First-principles data

With r2SCAN, we obtain for YBi3O6 (R-3) a bulk modulus B_0 of 54 GPa.
Calculations on Ba3Sb2O (Pbam) with diffusion Monte Carlo on cohesion (with LDA's fixed nodes) yield a cohesive energy E_coh from diffusion quantum Monte Carlo of 4.01 eV atom⁻¹.
With the RPA on the volume (on PBEsol's orbitals), we obtain for NaMoO3F (P21/m) a RPA atomic volume of 13.47 A^3/atom.
With r2SCAN+U, we obtain for the (101) surface of CsBa2Cr2F11 (I4/mmm) (remark: may be polar) an E_surf of 0.55 J/m2.
Calculations on SrMn2F6 (Pnma) with r2SCAN+U yield a net magnetization of 0.00 μB/atom.
With r2SCAN, we obtain for Nb2MoRu (Fm-3m) a bulk modulus B_0 of 241 GPa.
Calculations on SrLu2O4 (Pnma) with HSE06 yield a calculated E_gap of 5.30 eV.
With r2SCAN, we obtain for the TlBi2F7 (011) surface (P21/c) an E_surf of 0.19 J/m2.
With r2SCAN, we obtain for orthorhombic BaF2 (Pnma) a bulk modulus B_0 of 61 GPa. Experiment gives BaF2 (Pnma) a bulk modulus of 51 GPa (powder, X-ray diffraction in helium).
With r2SCAN, we obtain for Mo4N3 (Imm2) a ρ of 9.31 g/cm^3, a decomposition energy ΔE_d (compound minus competing phases) of 4 meV atom⁻¹, a cohesive energy E_c of 5.73 eV atom⁻¹ and a density of states at the Fermi level of 0.41 per eV per atom.
With r2SCAN, we obtain for Al2IrO6 (P321) a calculated E_gap of 0.65 eV.
Calculations on Ag2HgGeSe3S (P1) with HSE06 yield a calculated E_gap of 1.34 eV.
Calculations on La12Ni6Pb (Im-3) with r2SCAN yield a cell volume per atom of 28.4 A^3/atom.
With HSE06, we obtain for Sc3Ga5O12 (Ia-3d) a calculated E_gap of 5.45 eV.
Calculations on ScAlCO (P63mc) with r2SCAN yield an enthalpy of formation of -1.93 eV atom⁻¹.
Calculations on LaPS3 (Pna21) with r2SCAN yield a net magnetization of 0.00 μB/atom.